formula	symmetry	case	experiment	functional	remark	result
barium hafnium manganese oxide Ba<sub>3</sub>HfMn<sub>2</sub>O<sub>9</sub>	P3m1	-	-	HSE06	-	calculated smallest direct gap 2.847 eV; largest spin moment on one atom 2.930 μB
ZrTa3C4	C2/m	-	-	vdW-DF-cx	-	density of states within about 0.2 eV of the Fermi level 0.299 states/eV per atom
WPd3Cu2	P4/mmm	-	-	r2SCAN+SOC	-	calculated band gap 0.00 eV
Lu-Ni-Ga-Zn compound Lu<sub>3</sub>NiGa<sub>2</sub>Zn<sub>3</sub>	P-62m	-	-	PET-OMat-S (machine-learned potential)	-	lowest optical phonon at the zone centre (negative if imaginary) 83.56 cm⁻¹
hexagonal B₂Fe₃U	No. 191	(0001) in-plane biaxial strain of +4.5%	unstrained B2Fe3U (P6/mmm): volume 11.04 Å³/atom (diffraction)	SCAN+rVV10	-	volume 10.9 Å³ per atom
bismuth oxide BiO<sub>2</sub>	I4<sub>1</sub>/amd	-	BiO2 (P21/m): volume 23.80 Å³/atom (298 K, diffraction)	PET-OMat-S (machine-learned potential)	-	volume 18.2 Å³ per atom
Mg<sub>3</sub>BaGe<sub>8</sub>O<sub>20</sub>	Pm	-	-	SG4	-	onset of strong absorption (10 per μm) 4.216 eV; reflectance at 589 nm 12.30 %; refractive index at 589 nm 2.080; extinction coefficient at 589 nm 0.000; refractive index at 193 nm 2.203; extinction coefficient at 193 nm 0.616
Ta-Cr-Os compound Ta<sub>2</sub>CrOs	P4/mmm	-	-	HSE06	-	calculated band gap 0.00 eV
Fe-Ni compound Fe<sub>4</sub>Ni<sub>5</sub>	I4/mmm	-	-	r2SCAN	-	lattice constant a 7.622 Å; lattice constant c 3.462 Å; density 8.532 g/cm³; mean distance to the nearest neighbour 2.464 Å
S	Cmcm	-	-	HLE17	-	median energy of the optical transitions 3.525 eV
Zn<sub>2</sub>BeSe<sub>2</sub>Te	P3m1	-	-	PBEsol	-	hole mass (harmonic mean over directions) 0.272 m_e; shear modulus (Hill average) 32.45 GPa; Young's modulus (Hill average) 83.21 GPa; elastic constant C11 112.9 GPa; elastic constant C12 41.24 GPa
SiGa	I-4m2	-	-	PET-MAD-S 1.6 (machine-learned potential)	-	formation energy 0.35 eV per atom
TlAuSe	P4/nmm	-	-	optB88-vdW	doubtful: it relaxed to a cell whose proportions differ from the given one's by over 8%	volume 25.8 Å³ per atom
calcium tin sulfide CaSn<sub>2</sub>S<sub>3</sub>	P-3m1	-	-	mTASK	-	median energy of the optical transitions 4.502 eV
CdLa5S8	I-4	-	-	PET-OMat-S (machine-learned potential)	-	lowest optical phonon at the zone centre (negative if imaginary) 40.16 cm⁻¹
Mn-Pt-Au compound MnPt<sub>9</sub>Au<sub>2</sub>	P4/mmm	+1.5% (100) biaxial strain	-	r2SCAN+SOC	-	calculated band gap 0.00 eV